DFT results

At the PBE level, Ni₂Dy₃As₂P₂ [C2/c, No. 15] shows a volume of 19.4 Å³/atom.

According to PET-OMat-S (machine-learned potential), Ta₃Hf₃BC₅ [Cm, No. 8] (+1.6% biaxial strain in the (001) plane) has a volume of 12.3 Å³/atom.

According to PBEsol, ordered Hf₀.₅Ti₀.₅Si [P2₁/m, No. 11] has an energy of formation of -0.86 eV/atom.

According to PBEsol, full-Heusler AlFe₂Nb [Fm3̄m, No. 225] (remark: without LO-TO splitting) has a top optical phonon of 347 cm-1.

At the PET-MAD-S 1.6 (machine-learned potential) level, NaK₂Cl₃ [I4/mmm, No. 139] (-1% biaxial strain in the (001) plane) shows a volume of 27.8 Å³/atom.

According to PBE+U, FeNaSe₂O₈ [C2/m, No. 12] has a lattice constant a of 8.457 Å, a lattice constant b of 5.516 Å, a lattice constant c of 7.375 Å and a β of the conventional cell of 90.70 °. As measured, it has a = 8.231, b = 5.425, c = 7.176 Å (single crystal, single-crystal X-ray diffraction, on the paper's own axes).

According to PBE, ordered Si₀.₅Sn₀.₅ [Cm, No. 8] has a density of states within about 0.2 eV of the Fermi level of 0.039 states/eV per atom.

According to PBEsol, lithium metatantalate [Cmcm, No. 63] has a lowest optical phonon at the zone centre (negative if imaginary) of 66.22 cm⁻¹ and a mean electronic relative permittivity of 3.262. In experiments on LiTaO3 (R3c), the electronic permittivity is 4.53 (single crystal, along c, 300 K, infrared reflectivity fit).

At the PBE level, cubic SrMoO3 [Pm-3m] shows an energy of formation of -2.39 eV/atom. When SrMoO3 (Pm-3m) is measured, the formation enthalpy is -306 kcal/mol, or -2.65 eV/atom (298 K).

At the LDA level, hexagonal boron nitride (-1% uniaxial strain along [11-20]) shows a volume of 8.6 Å³/atom. Experimentally, unstrained BN (P63/mmc) has a volume of 9.04 Å³/atom (diffraction).

According to PBE, Mo2Fe2NiSi4 [P3m1] has a volume of 14.1 Å³/atom.

At the rev-vdW-DF2 level, CdPbO₂ [P4/nmm, No. 129] shows a mean electron mass of 0.51 m_e.

At the PBE+U level, MnCuLiF₆ [P4₂nm, No. 102] shows a largest spin moment on one atom of 3.920 μB.

At the SevenNet-0 (machine-learned potential) level, LuSiGeTaO₈ [I4̄m2, No. 119] (remark: without LO-TO splitting) shows a top optical phonon of 885 cm-1.

At the MEAM (force field) level, Pd₃Co₇ [P3m1, No. 156] (+1% uniaxial strain along [1-100]) shows a volume of 12.4 Å³/atom.

At the LDA level, ZnCuH₃ [Pm3̄m, No. 221] shows a density of states at the Fermi level of 0.239 states/eV per atom.

At the HSE06@PBE level, In3AlAs4 [Cm] (-1% biaxial strain in the (001) plane) shows a theoretical smallest direct gap of 0.889 eV.

According to PBE+U, BaCr2Mo2O11 [R-3m] has a lattice constant a of 5.553 Å and a lattice constant c of 28.13 Å.

At the LAK level, barium ferroniobate [P4/mmm, No. 123] (+1.6% biaxial strain in the (110) plane) shows a net moment of 0.48 μB/atom.

According to r2SCAN, GeSiO4 [Cmmm] (on the lattice of SnSiO4) has a theoretical smallest direct gap of 1.954 eV.

At the PBE level, HgPdMgLi [F4̄3m, No. 216] shows an energy of formation of -0.45 eV/atom.

According to r2SCAN+D3(BJ), AlBN2 [Pmm2] (at 4.5 GPa) has a lattice constant a of 2.729 Å, a lattice constant b of 6.224 Å, a lattice constant c of 9.903 Å, a density of 2.598 g/cm³, a mean distance to the nearest neighbour of 1.535 Å and a shortest distance from B to its first shell of neighbours of 1.409 Å.

According to LDA, Ge₂Si [Pmn2₁, No. 31] (-1.5% uniaxial strain along [001]) has a longest distance from Ge to its first shell of neighbours of 2.430 Å and a mean transverse strain of 0.436 %.

According to optB88-vdW, PtHfS₄ [P2/m, No. 10] (+1.5% uniaxial strain along [100]) has a hole mass (harmonic mean over directions) of 0.602 m_e.

According to GFN1-xTB (tight binding), ordered WSe₁.₇₅Te₀.₂₅ [P3m1, No. 156] has a mean electron mass of 0.57 m_e.

At the PBE level, ordered Hf₀.₅Ti₀.₅O₂ [Pmmm, No. 47] (-0.75% uniaxial strain along [010]) shows a volume of 11.7 Å³/atom.

At the r2SCAN level, ordered TiS₁.₇₅Te₀.₂₅ [Pm, No. 6] shows a theoretical band gap of 0.00 eV.

At the revTPSS level, MoNbSe₂Te₂ [Pm, No. 6] shows a density of states within about 0.4 eV of the Fermi level of 0.418 states/eV per atom.

At the revPBE level, rubidium auride [Pm3̄m, No. 221] (-3% biaxial strain in the (001) plane) shows a volume of 35.2 Å³/atom. When unstrained RbAu (Pm-3m) is measured, the volume is 34.41 Å³/atom (293 K, diffraction).

According to PET-OMat-S+D3(BJ) (machine-learned potential), AlScY₂N₄ [R3m, No. 160] (R3m order with 10% unlike pairs) has an energy of formation of -1.69 eV/atom.

At the PBE+D3(BJ) level, HfZrI4Cl4 [P2] (remark: doubtful) shows a hole mass (harmonic mean over directions) of 1.137 m_e.

At the optB88-vdW level, cobalt(II) aluminate [Fd3̄m, No. 227] (remark: not the ground state) shows a net moment of 0.43 μB/atom.